[HSE12s] TaRu5 [Cmmm]: volume = 14 Å³/atom
[r²SCAN] hafnium disilicide (HfSi₂) [P6₄22, hexagonal]: phonon-limited resistivity at 300 K = 17 μΩ cm; vs lab value: HfSi2 (orthorhombic, Cmcm): resistivity 60 μΩ cm (298 K)
[mBEEF] Ba₂AgAu₄As₃ [P4̄m2, tetragonal], using the Ba₂AgAu₄Sb₃ cell parameters: theoretical band gap = 0.0 eV
[evGW@r2SCAN] GaBP₂ [R3m, rhombohedral], (0001)-plane biaxial strain: +3%: theoretical smallest direct gap = 1.953 eV
[GFN1-xTB (tight binding)] NbWMo2Se8 [Pmm2]: lowest optical phonon at the zone centre (negative if imaginary) = 15.75 cm⁻¹
[HSE03] Ir3Cu [R-3m]: density of states within about 0.2 eV of the Fermi level = 0.626 states/eV per atom, mean Fermi velocity = 6.759 10⁵ m/s
[HSE06+D3(BJ)] Ga₂Si₄O₁₁ [P1̄, triclinic]: bulk modulus = 66 GPa
[optB88-vdW] RuN2 [Pnnm], at 9 GPa (remark: without LO-TO splitting): highest zone-center phonon frequency = 973 cm-1
[r²SCAN] Ge₃Si [P3m1, trigonal], (0001)-plane biaxial strain: -1%: strain normal to the (0001) plane = 0.257 %
[r2SCAN+SOC] theta-tantalum(III) nitride [P6̄m2, hexagonal], biaxially strained by +1.5% in the (101̄0) plane, cell otherwise fixed: density of states within about 0.2 eV of the Fermi level = 0.025 states/eV per atom, energy relative to the unstrained cell = 13.34 meV/atom, mean in-plane stress, positive in tension = 12.81 GPa
[PBEsol] alpha-elemental boron, (0001)-plane biaxial strain: -1.2%: volume = 7 Å³/atom; vs lab value: unstrained B (R-3m): volume 7.32 Å³/atom (diffraction)
[PBE0] CsYRuH₆ [F4̄3m, cubic]: theoretical band gap = 3.8 eV
[r²SCAN] CdHg2ZnTe4 [Amm2]: mean electron effective mass = 0.03 m_e
[PET-OMat-S (machine-learned potential)] AlSc2In3N6 [P3m1]: elastic constant C44 = 89.13 GPa, Poisson's ratio (Hill average) = 0.264, longitudinal speed of sound in a polycrystal = 6.991 km/s, transverse speed of sound in a polycrystal = 3.958 km/s, elastic Debye temperature = 576.1 K
[PET-OMat-S (machine-learned potential)] Ba₂NiAuAs₂ [P6̄m2, hexagonal] (remark: without LO-TO splitting): highest zone-center phonon frequency = 180 cm-1
[SevenNet-l3i5 (machine-learned potential)] LuAl [Pm3̄m, cubic], uniaxially strained by -0.8% along [001]: volume = 22 Å³/atom
[HSE06] LaScNb₂O₈ [I4̄, tetragonal]: lattice constant a = 5.203 Å, lattice constant c = 11.04 Å, density = 5.529 g/cm³, mean distance to the nearest neighbour = 1.943 Å
[r2SCAN+D4] silver orthothiophosphate (Ag₃PS₄) [Pmn2₁, orthorhombic], (100)-plane biaxial strain: +0.5%: volume = 21 Å³/atom; vs lab value: unstrained Ag3PS4 (Pmn21): volume 21.32 Å³/atom (diffraction)
[SevenNet-0 (machine-learned potential)] VH₄O₂BrCl [Cm, monoclinic] (remark: not the ground state; doubtful: it relaxed to a cell whose proportions differ from the given one's by over 8%): shear modulus (Hill average) = 6.21 GPa, Young's modulus (Hill average) = 16.48 GPa, highest zone-centre vibration of the computed cell = 3475 cm⁻¹, energy of mixing from VH4O2Cl2 and VH4O2Br2 in the C2/m structure = 3.999 meV/atom, Poisson's ratio (Hill average) = 0.328, longitudinal speed of sound in a polycrystal = 3.056 km/s
[rigid-ion Morse (force field)] Ni2SiO4 [Fd-3m], +1.5% biaxial strain in the (111) plane: volume = 10 Å³/atom; vs lab value: unstrained Ni2SiO4 (Fd-3m): volume 9.30 Å³/atom (296 K, diffraction)
[r²SCAN] Al₃B₄N₇ [R3m, rhombohedral]: formation energy = -1.1 eV/atom
[MS0] ScRuCo₂C [P4/mmm, tetragonal]: net magnetic moment = 0.3 μB/atom
[r²SCAN] InAl₂N₃ [P3̄m1, trigonal]: lowest optical phonon at the zone centre (negative if imaginary) = 160.2 cm⁻¹, mean lattice thermal conductivity at 300 K = 15.56 W/(m K), lattice thermal conductivity across the c axis at 300 K = 16.53 W/(m K), lattice thermal conductivity along the c axis at 300 K = 13.64 W/(m K), mean lattice thermal conductivity at 300 K with a single isotope of each element = 15.58 W/(m K)
[LDA] MgNbIrNi [F4̄3m, cubic] (remark: without LO-TO splitting): highest zone-center phonon frequency = 325 cm-1
[v2-sregTM] Sr₂CoZnO₂Se₂ [P3m1, trigonal] (remark: not the ground state): theoretical band gap = 0.8 eV
[HSE06] Au3Si [P63/mmc]: theoretical band gap = 0.0 eV
[PET-MAD-S 1.6 (machine-learned potential)] NbTi₂RuN₄ [P3m1, trigonal]: formation energy = -1.1 eV/atom
[PET-OMAD-S (machine-learned potential)] HfTi3C2N2 [I4/mmm]: elastic constant C44 = 150.5 GPa, Poisson's ratio (Hill average) = 0.222, longitudinal speed of sound in a polycrystal = 8.002 km/s, transverse speed of sound in a polycrystal = 4.783 km/s, elastic Debye temperature = 726.1 K
[TPSS] Mg₃BeAs₂O [P4/mmm, tetragonal]: volume = 19 Å³/atom
[r²SCAN] Ag3AuTeSe [R3]: volume = 24 Å³/atom
[PBEsol] Sr₂SSe [R3̄m, rhombohedral]: volume = 28 Å³/atom
[PBEsol] barium gallate (BaGa₂O₄) [Fd3̄m, cubic]: highest zone-centre vibration of the computed cell = 682.1 cm⁻¹, Poisson's ratio (Hill average) = 0.430